Computed values

ZrRh₂Au intermetallic (P4/mmm) by HSE => volume 15.8 Å³/atom
titanium(III) nitride (P6̄2m) by r²SCAN => volume 10.5 Å³/atom [measured: TiN (Fm-3m): volume = 9.49 Å³/atom (diffraction)]
AlBAs₂ (P4̄m2) by r²SCAN => volume 18.1 Å³/atom
rock-salt TiC (Fm-3m), -1% uniaxial strain along [111] by HISS => volume 9.8 Å³/atom [measured: unstrained TiC (Fm-3m): volume = 10.13 Å³/atom (diffraction)]
MgHfAs₂ (magnesium hafnium arsenide) (R3̄m) by HSE => volume 20.5 Å³/atom
silver aluminium diselenide (P3m1), -1.5% uniaxial strain along [1-100] by r²SCAN => volume 21.3 Å³/atom [measured: unstrained AgAlSe2 (I-42d): volume = 23.83 Å³/atom (diffraction)]
wurtzite GaN (P63mc), +1% biaxial strain in the (10-10) plane by TM => volume 11.6 Å³/atom [measured: unstrained GaN (P63mc): volume = 11.52 Å³/atom (diffraction)]
K₂Mg₃SnP₄ (potassium magnesium tin phosphide) (C222) by r²SCAN => volume 25.8 Å³/atom
CaMg₂H₆ (calcium magnesium hydride) (P4/mmm), +2.4% biaxial strain in the (110) plane by PET-MAD-S 1.6 (machine-learned potential) => volume 12.2 Å³/atom
Ta10MoW (C2/m), -1.5% biaxial strain in the (001) plane by GGA-PBEsol => volume 17.0 Å³/atom
Sr2Au2BiSb (P-4m2) by HSE => volume 29.4 Å³/atom
Co3Al2Ge2 (Immm), +1% biaxial strain in the (100) plane by HSE => volume 12.7 Å³/atom
Ga₄InSb₅ (gallium indium antimonide) (Imm2) by GGA-PBEsol => volume 29.7 Å³/atom
W₂NiAl₃ intermetallic (R3̄m) by CHGNet 0.3.0 (machine-learned potential) => volume 14.1 Å³/atom
BaSr₂SnC (barium strontium tin carbide) (P4/mmm) by GGA-PBEsol => volume 30.5 Å³/atom
Ba₂Ni₃ intermetallic (P3̄m1) by GGA-PBEsol => volume 26.7 Å³/atom
MnFe₂Al intermetallic (Fm3̄m) by LDA (remark: not the ground state) => volume 10.6 Å³/atom
AuPt intermetallic (P6̄m2) by LAK => volume 21.7 Å³/atom
K₂ThSnSe₄ (potassium thorium tin selenide) (P2/m) by r²SCAN => volume 31.4 Å³/atom
Nb₃Mo₂Pd intermetallic (P4/mmm) by r²SCAN => volume 16.7 Å³/atom
1T-HfSe2 (P-3m1), -1.6% uniaxial strain along [11-20] by r²SCAN+D3(BJ) => volume 24.8 Å³/atom
AgBSnO4 (I-4) by GGA-PBEsol => volume 13.2 Å³/atom
BiMg₂AsP₂ (P1) by GGA-PBEsol => volume 23.6 Å³/atom
SrYZn intermetallic (P4/nmm) by AM05 => volume 31.4 Å³/atom